GGA-PBE gives Fe3RhCo2 (space group Pmma) (+1.6% uniaxial strain along [001]) a density of states within about 0.4 eV of the Fermi level of 0.826 states/eV per atom, a spin polarisation near the Fermi level of -57.58 %, a largest spin moment on one atom of 2.966 μB, an energy relative to the unstrained cell of 1.013 meV/atom and a uniaxial stress, positive in tension of 1.746 GPa.

GGA-PBE gives TaZn2 (space group Fd-3m) a lattice constant a of 7.098 Å, a density of 11.58 g/cm³, a mean distance to the nearest neighbour of 2.654 Å, a shortest distance from Zn to its first shell of neighbours of 2.510 Å and a longest distance from Zn to its first shell of neighbours of 2.510 Å.

GGA-PBEsol gives Al2GaAs3 (space group I-4m2) a volume of 23 Å³ per atom.

rev-vdW-DF2 gives PbSiCSn (space group P3m1) a density of states within about 0.4 eV of the Fermi level of 0.366 states/eV per atom.

HSE06@PBE gives Zn3MgO4 (space group P3m1) (-1.6% (0001) biaxial strain) a calculated smallest direct gap of 2.994 eV. In experiments on Zn3MgO4 (alloy, P63mc), the band gap is 3.83 eV (film, optical absorption).

r²SCAN gives rock salt LiCl (+2% [111] uniaxial strain) (remark: doubtful) a mean distance to the nearest neighbour of 2.570 Å, a shortest distance from Cl to its first shell of neighbours of 2.570 Å and a longest distance from Cl to its first shell of neighbours of 2.570 Å.

MACE-MPA-0 (machine-learned potential) gives PbRuSe4 (space group Cmmm) a highest zone-centre vibration of the computed cell of 195.8 cm⁻¹.

GGA-PBEsol predicts that GaLiS2 (space group R-3m) has a density of 3.626 g/cm³, a mean distance to the nearest neighbour of 2.492 Å, a lattice constant a of 3.516 Å, a lattice constant c of 18.07 Å and a mean distance from the Ga site to its 6 nearest neighbours of 2.454 Å. Experiment gives GaLiS2 (Pna21) a density of 2.94 g/cm³ (calculated X-ray density).